First-principles data

Compound, Symmetry, System, Method, Remark, Result, observed
molybdenum(IV) telluride (MoTe2), -, 2D sheet, PET-OMAD-S (machine-learned potential), doubtful: it includes the strain energy of another functional's geometry, formation energy -0.22 eV per atom, -
HfSeTe, -, "2D sheet, two layers, parallel, Te over Hf", optB88-vdW, -, theoretical band gap 0.00 eV, -
Ge2SnSiO8, P1, 1 + 1 superlattice, RPBE, -, electron effective mass 0.59 electron masses, -
ZrHfSO, P-6m2, 2 + 2 superlattice, DFT (PBE), -, volume 14.8 Å³ per atom, -
Hf2CN, R-3m, -, DFT (LDA), -, density of states within about 0.4 eV of the Fermi level 0.241 states/eV per atom, -
WNbS2Se2, Pm, 2 + 2 superlattice, PBE+D3(BJ), -, mean distance from W to its 6 nearest neighbours 2.485 Å; mean distance from Nb to its 6 nearest neighbours 2.514 Å, -
copper indium iodide CuInI4, P3m1, -, PBE+D3(BJ), -, volume 31.5 Å³ per atom, -
anatase hafnium(IV) oxide, I41/amd, -, DFT (LDA), -, theoretical band gap 4.38 eV, HfO2 (phase not stated): band gap = 5.8 eV (approximate value)
WSeS, P-6m2, 2 + 2 superlattice, GFN1-xTB (tight binding), -, volume 17.9 Å³ per atom, -
yttrium aluminum indium nitride Y4AlInN6, Pmmm, 1 + 1 superlattice, DFT (PBE), -, mean distance from Al to its 6 nearest neighbours 2.303 Å, -
Li2InAs, P4/mmm, -, revPBE, -, density of states within about 0.4 eV of the Fermi level 0.304 states/eV per atom, -
Ni2Pd2CoMnFe2, Pmmm, 1 + 1 superlattice, DFT (PBEsol), -, mean distance from Mn to its 12 nearest neighbours 2.587 Å, -
cesium tin lead chloride Cs2SnPbCl6, P4/mmm, 1 + 1 superlattice, DFT (PBE), -, theoretical band gap 1.18 eV, -
ordered In0.5Sc0.5N, P3m1, -, PBE0, -, theoretical band gap 3.21 eV, -
LaPt2GeSi, P4/nmm, -, DFT (PBE), -, volume 19.1 Å³ per atom, -
NbLiNCl, P-6m2, -, AM05, -, volume 13.7 Å³ per atom, -
Cd2PCl, -, "2D sheet, two layers, turned 180°, Cd over Cd", hybrid DFT (HSE06), -, theoretical smallest direct gap 0.270 eV, -
barium silver bismuth arsenide Ba2Ag2BiAs, P-6m2, 1 + 1 superlattice, DFT (PBEsol), -, volume 29.4 Å³ per atom, -
wurtzite gallium monophosphide, P63mc, -, GFN1-xTB (tight binding), -, volume 22.5 Å³ per atom, GaP (F-43m): volume = 20.24 Å³/atom (diffraction)
TaHfCN, R3m, -, RPBE, -, density of states within about 0.4 eV of the Fermi level 0.299 states/eV per atom, -
ordered Si0.5Ge0.5C3, P-4m2, 1 + 1 superlattice, DFT (PBE), -, mean electronic relative permittivity 7.370; long-wavelength refractive index (mean over directions) 2.715, -
MoSe2, -, "sheet, two layers, turned 180°, Se over Se", HSE06@PBE, -, theoretical band gap 1.91 eV, -
lithium tantalum niobium oxide Li2TaNbO6, R3, 2 + 2 superlattice, GLLB-SC, doubtful, hole mass (harmonic mean over directions) 2.982 m_e, -
La2Y2SbBi3, Pmm2, 2 + 2 superlattice, PET-OMAD-S+D3(BJ) (machine-learned potential), -, formation energy -0.96 eV per atom, -
barium zirconium titanium oxide Ba2ZrTiO6, Pmm2, -, DFT (r2SCAN), -, volume 14.0 Å³ per atom, -
HfZrNb2N4, Pmm2, 1 + 1 superlattice, DFT (PBE), -, density of states within about 0.4 eV of the Fermi level 0.374 states/eV per atom, -
TaNbGa6, Cmmm, 1 + 1 superlattice, DFT (PBE), -, density 8.943 g/cm³; mean distance to the nearest neighbour 2.706 Å; lattice constant a 5.413 Å; lattice constant b 8.773 Å; lattice constant c 5.413 Å; mean distance from Nb to its 12 nearest neighbours 2.843 Å, -
GeSb2S4, -, "sheet, two layers, parallel, S over Sb", rev-vdW-DF2, doubtful, work function 4.92 eV, -
ordered GaSe0.5S0.5, -, "2D sheet, two layers, parallel, S over Se", PBE+D3(BJ), -, binding energy of the two layers 0.192 J/m², -
tungsten(IV) telluride (WTe2), -, "2D sheet, two layers, turned 180°, Te over W", WC, -, ionization energy 4.71 eV, -
ruthenium cobalt zinc silicide RuCoZnSi, F-43m, -, DFT (PBEsol), -, density of states within about 0.4 eV of the Fermi level 0.450 states/eV per atom, -
HfSSe, -, 2D sheet, PBE0@PBE, -, theoretical band gap 2.23 eV, -